DFT results

Compound & Symmetry & Method & V/N [Å^3/atom] & experiment \\
\hline
ScOs4Si2 & No. 136 & r²SCAN & 15 & - \\
CaH4P2O8 & P-1 & r²SCAN & 10 & volume 10.05 Å³/atom (diffraction) \\